First-principles data

Calculations on CoNi4Cu3 [P2/m] (+2% biaxial strain in the (001) plane) with WC yield a computed band gap of 0.00 eV. With PET-OMat-S (machine-learned potential), we obtain for Y3PdZn2 [P4/mmm] (-1.2% uniaxial strain along [001]) a volume of 22.3 Å³/atom. With r²SCAN, we obtain for CH4N2Se [Pmc21] (+1.8% shear strain between [100] and [001]) a hole mass (harmonic mean over directions) of 1.192 m_e. Calculations on Y5LiIn4 [P4/mmm] (+1.6% uniaxial strain along [100]) with GGA-PBEsol yield a density of states within about 0.2 eV of the Fermi level of 0.707 states/eV per atom, an energy relative to the unstrained cell of 0.755 meV/atom and a uniaxial stress, positive in tension of 0.463 GPa. With GGA-PBEsol, we obtain for Y2Rh5P2 [P4/mmm] (remark: doubtful) a density of states within about 0.2 eV of the Fermi level of 0.473 states/eV per atom. With WC, we obtain for AuIn4P2 [C2/m] (on the lattice of AuSn4P2) a density of states within about 0.2 eV of the Fermi level of 0.410 states/eV per atom. With GGA-PBEsol, we obtain for Al2GaPAs2 [Imm2] (+4.5% shear strain between [100] and [001]) a hole mass (harmonic mean over directions) of 0.230 m_e, an energy relative to the unstrained cell of 7.676 meV/atom and a shear stress of 2.486 GPa. Calculations on NaClF6 [R-3m] with r²SCAN (remark: doubtful) yield a mean electron effective mass of 2.42 m_e. Calculations on NbW4Si3C8 [P3m1] with r²SCAN yield a density of states within about 0.4 eV of the Fermi level of 0.439 states/eV per atom. Calculations on LiP3O8 [C2/m] with r²SCAN yield a density of 2.843 g/cm³, a mean distance to the nearest neighbour of 1.558 Å, a lattice constant a of 7.544 Å, a lattice constant b of 4.861 Å, a lattice constant c of 7.315 Å and a β of the conventional cell of 97.25 °. Calculations on La2Cu2PbSn [P-6m2] (+1.6% biaxial strain in the (0001) plane) with DFT-LDA yield a density of states within about 0.2 eV of the Fermi level of 0.331 states/eV per atom, an energy relative to the unstrained cell of 5.379 meV/atom and a mean in-plane stress, positive in tension of 2.168 GPa. With MACE-MPA-0 (machine-learned potential), we obtain for V4GaGeC2 [P-6m2] a shear modulus (Hill average) of 94.38 GPa, a Young's modulus (Hill average) of 240.3 GPa, an elastic constant C11 of 322.6 GPa, an elastic constant C12 of 115.6 GPa, an elastic constant C13 of 127.2 GPa and an elastic constant C33 of 224.7 GPa. With rVV10, we obtain for pentaerythritol (C5H12O4) a mean electron effective mass of 0.84 m_e. Calculations on GaS [R-3m] with DFT-LDA yield a computed smallest direct gap of 1.440 eV. Experimentally, GaS (3-layer polytype, R-3m) has a band gap of 2.55 eV (film, room-temperature photoluminescence). With HISS+SOC, we obtain for C4Cl4S3 [P-1] a mean electron effective mass of 1.35 m_e. Calculations on HfZr2C2 [Immm] with GAM yield a density of states within about 0.2 eV of the Fermi level of 0.433 states/eV per atom. With MS-B86bl, we obtain for Ba4AgAuO6 [Cmcm] (at 20 GPa) a computed smallest direct gap of 1.904 eV. With r²SCAN, we obtain for PbGeSi [P-3m1] (on the lattice of SnGeSi) a density of states within about 0.2 eV of the Fermi level of 0.350 states/eV per atom. With v2-sregTM, we obtain for Co3CuAl2 [P3m1] (at 4.5 GPa) a net magnetic moment of 0.65 μB/atom. With MACE-MPA-0 (machine-learned potential), we obtain for ditungsten nitride (W2N) [P-31m] a volume of 12.5 Å³/atom. With r²SCAN+rVV10, we obtain for carbon dioxide (CO2) [P42/mnm] (at 6 GPa) a computed band gap of 7.21 eV. Calculations on sodium niobium oxide (NaNbO3) [P4mm] with GLLB-SC (remark: doubtful) yield a mean electron effective mass of 0.56 m_e. Calculations on wolframite InTaO4 [P2/c] (+2% biaxial strain in the (010) plane) with GGA-PBEsol yield a volume of 12.3 Å³/atom. Measurements on unstrained InTaO4 (P2/c) find a volume of 11.98 Å³/atom (diffraction). Calculations on Ge6SSe2Te3 [C2/m] with PET-OMat-S (machine-learned potential) yield a lowest optical phonon at the zone centre (negative if imaginary) of -109.1 cm⁻¹.